First-principles data

CrV3S6 in P6322 by HSE06 => theoretical energy band gap 0.00 eV
Sr₃Fe₂N₄ in Pnna, #52 by HSE06 => theoretical energy band gap 2.29 eV
MgNiAu₂O₆ in C2/c, #15 by HSE06 => theoretical energy band gap 0.00 eV
C₁₄H₂₈Eu₂N₄O₂₄ in P1̄, #2 by HSE06 => theoretical energy band gap 3.21 eV
In₇Br₉ in Pa3̄, #205 by HSE06 => theoretical energy band gap 2.03 eV
CuPdCl₆ in C2/m, #12 by HSE06 => theoretical energy band gap 1.28 eV
Tl₃NdBi₂S₆ in C2/m, #12 by HSE06 (remark: 4f levels left out) => theoretical energy band gap 1.56 eV
beryllia in Pm3̄n, #223 by HSE06 => theoretical energy band gap 7.08 eV; vs experimental value: BeO (P63mc): band gap = 10.6 eV
Li₂Ca₃PuO₆ in C2/m, #12 by r2SCAN => theoretical energy band gap 1.29 eV
ordered PdSn₀.₅Ge₀.₅ in P2₁/m, #11 by HSE06 => theoretical energy band gap 0.00 eV
Sr₄Ti₃O₁₀ in I4/mmm, #139 by GW (G0W0 from r²SCAN) => theoretical energy band gap 3.67 eV; vs experimental value: Sr4Ti3O10 (I4/mmm): band gap = 3.39 eV (film, 49.3 nm, in the basal plane, ellipsometry and reflectivity)
GdCuS2 in P21/c by HSE06 => theoretical energy band gap 2.19 eV
FrZnH₃ in P2₁/c, #14 by HSE06 => theoretical energy band gap 4.72 eV
α-Mg3Bi2 in P-3m1 by r²SCAN+rVV10 => theoretical energy band gap 0.26 eV; vs experimental value: Mg3Bi2 (amorphous): optical gap = 0.26 eV (film, 85 K, as deposited, unannealed, optical absorption)
SrGeIrO₅ in C2/c, #15 by HSE06 => theoretical energy band gap 0.00 eV
AgCu₃Cr₈Se₁₆ in R3m, #160 by HSE06 => theoretical energy band gap 0.00 eV
SrMg3Cl8 in R-3m by HSE06 => theoretical energy band gap 6.49 eV
ScAg8 in I4/mmm by r2SCAN => theoretical energy band gap 0.00 eV
Hf₃InB in Pm3̄m, #221 by r2SCAN => theoretical energy band gap 0.00 eV
La₂YMgFe in P4/mmm, #123 by r2SCAN => theoretical energy band gap 0.00 eV
Bi4MgO8 in P-1 by GW (G0W0 from r²SCAN) => theoretical energy band gap 1.92 eV
NiRh₆Ir₂ in P1̄, #2 by HSE06 => theoretical energy band gap 0.00 eV
Ba2SnTeS5 in Cmc21 by HSE06 => theoretical energy band gap 0.00 eV
Si₂Te in Cmcm, #63 by HSE06 => theoretical energy band gap 0.00 eV